Calculated properties

cadmium sulphide (No. 186), in the CdSe lattice
functional: PBE
remark: without LO-TO splitting
highest Γ-point phonon frequency: 233 1/cm
experiment: CdS (F-43m): highest zone-centre phonon 246 cm⁻¹ (film, 4.1 nm, 100 K, in situ resonant Raman)

Au2O3I (No. 166)
functional: SevenNet-0 (machine-learned potential)
remark: without LO-TO splitting
highest Γ-point phonon frequency: 461 1/cm

Ti2CuAl (No. 123)
functional: PET-OMat-S (machine-learned potential)
remark: without LO-TO splitting
highest Γ-point phonon frequency: 353 1/cm

MoS2, sheet, +3% uniaxial strain along a shortest lattice vector, other dimensions held
functional: PBE
remark: without LO-TO splitting
highest Γ-point phonon frequency: 452 1/cm

Sn2GeSi (No. 25)
functional: SevenNet-0 (machine-learned potential)
remark: doubtful: it relaxed to a cell whose proportions differ from the given one's by over 8%; without LO-TO splitting
highest Γ-point phonon frequency: 340 1/cm

In3Sc2N5 (No. 166)
functional: PBEsol
remark: without LO-TO splitting
highest Γ-point phonon frequency: 594 1/cm

WZ indium(III) phosphide, [0001] axis strained uniaxially by +3%
functional: r²SCAN
remark: without LO-TO splitting
highest Γ-point phonon frequency: 317 1/cm
experiment: InP (F-43m): highest zone-centre phonon 304 cm⁻¹ (at room temperature, by Raman scattering, on a single crystal)

CuPt-ordered InGaAs2 (No. 160), -1.5% (0001) biaxial strain
functional: PET-OMAD-S (machine-learned potential)
remark: without LO-TO splitting
highest Γ-point phonon frequency: 244 1/cm

thorium germanate (No. 88)
functional: PBEsol
remark: without LO-TO splitting
highest Γ-point phonon frequency: 748 1/cm

gamma-titanium monohydride (No. 131), +2.4% biaxial strain in (001), no Poisson relaxation
functional: PBEsol
remark: without LO-TO splitting
highest Γ-point phonon frequency: 1388 1/cm

Al2AsSb (P3m1), +1% uniaxial strain along [1-100]
functional: LDA
remark: without LO-TO splitting
highest Γ-point phonon frequency: 365 1/cm

PbBi2Te4, atomically thin sheet
functional: PBEsol
remark: without LO-TO splitting
highest Γ-point phonon frequency: 144 1/cm

Zr3Ge3N8 (No. 44)
functional: PET-OMat-S+D3(BJ) (machine-learned potential)
remark: without LO-TO splitting
highest Γ-point phonon frequency: 846 1/cm

InAl3O6 (No. 146)
functional: PBEsol
remark: without LO-TO splitting
highest Γ-point phonon frequency: 702 1/cm

K5Cl4I (No. 166)
functional: PBEsol
remark: without LO-TO splitting
highest Γ-point phonon frequency: 189 1/cm

Al4PAs3 (Amm2), +5.4% shear strain between [001] and [010]
functional: MACE-MPA-0 (machine-learned potential)
remark: without LO-TO splitting
highest Γ-point phonon frequency: 387 1/cm